1. triclinic Sb₂InS₄Cl (space group P1̄): HSE06 theoretical band gap 1.9 eV; vs experimental value: Sb2InS4Cl (C2/m): band gap 1.8 eV (UV-vis diffuse reflectance)